Simulation summary

At the HSE06@PBE level, tetragonal Cd2MgTe3 (space group I-4m2, tetragonal) shows a theoretical VBM–CBM gap of 1.79 eV. At the DFT (LDA) level, monoclinic CrPdO2 (space group C2/m, monoclinic) (+1.5% uniaxial strain along [010]) shows a largest atomic spin magnetic moment of 2.478 Bohr magnetons. Measurements on unstrained CrPdO2 (delafossite, R-3m) find an ordered moment of 2.2 μB (single crystal, for Cr, 2 K, single-crystal neutron diffraction).